Computed values

We ran PBEsol on GaPtRhMn in F-43m, No. 216 (lattice fixed to that of MnRhPtAl) (remark: without LO-TO splitting) and found that its maximum zone-center phonon frequency (no LO-TO splitting) is 241 cm⁻¹. We ran PBEsol on Ti₃C in R-3c, No. 167 (remark: without LO-TO splitting) and found that its maximum zone-center phonon frequency (no LO-TO splitting) is 632 cm⁻¹. We ran PBEsol+D3(BJ) on Al₂MgS₄ in R-3m, No. 166 (remark: without LO-TO splitting) and found that its maximum zone-center phonon frequency (no LO-TO splitting) is 594 cm⁻¹. We ran r2SCAN on PtLaSb in P3m1, No. 156 (remark: without LO-TO splitting) and found that its maximum zone-center phonon frequency (no LO-TO splitting) is 182 cm⁻¹. When BiSbSe₂Te in P2₁/m, No. 11 (at 3 gigapascals) is calculated with PET-OMAD-S+D3(BJ) (machine-learned potential) (remark: without LO-TO splitting), the maximum zone-center phonon frequency (no LO-TO splitting) is 187 cm⁻¹. Measurements on BiSbSe2Te (alloy, R-3m) at ambient pressure find a highest zone-centre phonon of 186.6 cm⁻¹ (5 K, Raman). We ran rVV10 on TaZrSe₃Te in P3m1, No. 156 (at 4 gigapascals) (remark: without LO-TO splitting) and found that its maximum zone-center phonon frequency (no LO-TO splitting) is 269 cm⁻¹. When Cu₂NaKSe₂ in P-3m1, No. 164 (-3% (0001) biaxial strain, out-of-plane dimension fixed) is calculated with PET-OMAD-S+D3(BJ) (machine-learned potential) (remark: without LO-TO splitting), the maximum zone-center phonon frequency (no LO-TO splitting) is 278 cm⁻¹. We ran HSE06+D3 on tellurobismuthite (Bi₂Te₃) (uniaxial strain ε = -1.2% along [1-100]) (remark: without LO-TO splitting) and found that its maximum zone-center phonon frequency (no LO-TO splitting) is 150 cm⁻¹. In experiments on unstrained Bi2Te3 (tetradymite, R-3m), the highest zone-centre phonon is 134 cm⁻¹ (Raman spectroscopy). We ran PET-OMAD-S+D3(BJ) (machine-learned potential) on BiCaLi in P6₃mc, No. 186 (remark: without LO-TO splitting) and found that its maximum zone-center phonon frequency (no LO-TO splitting) is 309 cm⁻¹. We ran PBEsol on SnTa₃ in Cmcm, No. 63 (remark: without LO-TO splitting) and found that its maximum zone-center phonon frequency (no LO-TO splitting) is 210 cm⁻¹. We ran HSEsol on MgYZn2Ga in I-4m2 (on the lattice of MgYZn2Pb) (remark: without LO-TO splitting) and found that its maximum zone-center phonon frequency (no LO-TO splitting) is 233 cm⁻¹. When NbAs₂ in P6₄22, No. 181 is calculated with r2SCAN (remark: without LO-TO splitting), the maximum zone-center phonon frequency (no LO-TO splitting) is 196 cm⁻¹. When NbAs2 (monoclinic, C2/m) is measured, the highest zone-centre phonon is 300 cm⁻¹ (single crystal, 10 K, polarized Raman scattering).